DFT results

hexagonal antiperovskite Ba3SbN in P63/mmc / HSE06 with spin-orbit coupling where it matters, at 300 K / HSE06 hole DOS mass 0.29 m₀
triclinic Mg4TiN4 (magnesium titanium nitride) in P-1 / derived from HSE06, and from the study of doping limits (r2SCAN, against HSE06's band edges) / Fermi energy range ΔE_F between the two doping limits 2.12 eV
tetragonal TmHfN2 (thulium hafnium nitride) in P4/mmm / r²SCAN / bulk modulus 235 GPa
SrNdCuS3 in Pnma, (101) surface / HSE06, as a correction to r2SCAN+rVV10 (remark: about 1.0 eV less on a face of like energy; 4f levels left out) / IP (HSE06) 6.29 eV / hybrid-functional (HSE06) electron affinity at the most stable facet 4.21 eV
monoclinic Zr3SnO8 (zirconium tin oxide) in P2 / r²SCAN / magnetization M 0.0 Bohr magnetons per atom
IrCd7Zn8Sn16Sb32 in P-4 / r2SCAN+rVV10 / bulk modulus 48 GPa
tetragonal In2AsP in P-4m2, (1 1 2) face / the study of adsorption in HSE06+D4 (starting from r2SCAN+rVV10's structures) / energy change on oxygen adsorption using the HSE06 hybrid functional with Grimme's D4 dispersion 0.99 eV / energy change on sulfur adsorption using the HSE06 hybrid functional with Grimme's D4 dispersion 0.12 eV / oxygen adsorption energy minus sulfur adsorption energy using HSE06 with the D4 dispersion correction 0.873 eV
hexagonal intermetallic ZrCoSn in P-62m, (11-21) face / RPBE / DFT-RPBE adsorption energy E_ads of N -1.34 eV
Cs2AgTaSe4 in Fddd / a fit to the RPA's screening (on r2SCAN's bands) / screening wave vector 1.16 Å⁻¹
scheelite-type CaMoO4 / an optimally tuned hybrid with spin-orbit coupling / calculated E_g 5.9 eV [experiment: band gap = 4.5 eV (tetragonal scheelite, single crystal, optical absorption)]
Zn2SiO4-III in Pnma / r²SCAN / volume 12 Å³/atom [experiment: Zn2SiO4 (R-3): volume = 12.52 Å³/atom (diffraction)]
Tl2PbMo2O8 in R-3m, (0001) surface / r2SCAN+rVV10 (remark: the crystal distorts in a learned potential) / electron affinity at the semilocal level 2.24 eV / depth of the valence band maximum below the vacuum level in semilocal DFT 5.69 eV
AgGe15Te8Se8 in P1 / r²SCAN / ρ_calc 5.69 g cm⁻³ / ΔE vs. competing phases 63 meV/atom / atomisation energy per atom 3.20 eV/atom / total DOS at the Fermi energy 0.17 per eV per atom
tetragonal Tl4CdI6 (thallium cadmium iodide) in P4/mnc / HSE06 / calculated E_g 2.6 eV [experiment: band gap = 2.8 eV (direct)]
MgNiMnO4 in P4122 / r2SCAN+U / volume 10 Å³/atom
orthorhombic FeCoP (iron cobalt phosphide) in Pnma, (2 1 0) face / BEEF-vdW, on RPBE's structures / ΔE_ads of O* (DFT, BEEF-vdW) 0.03 eV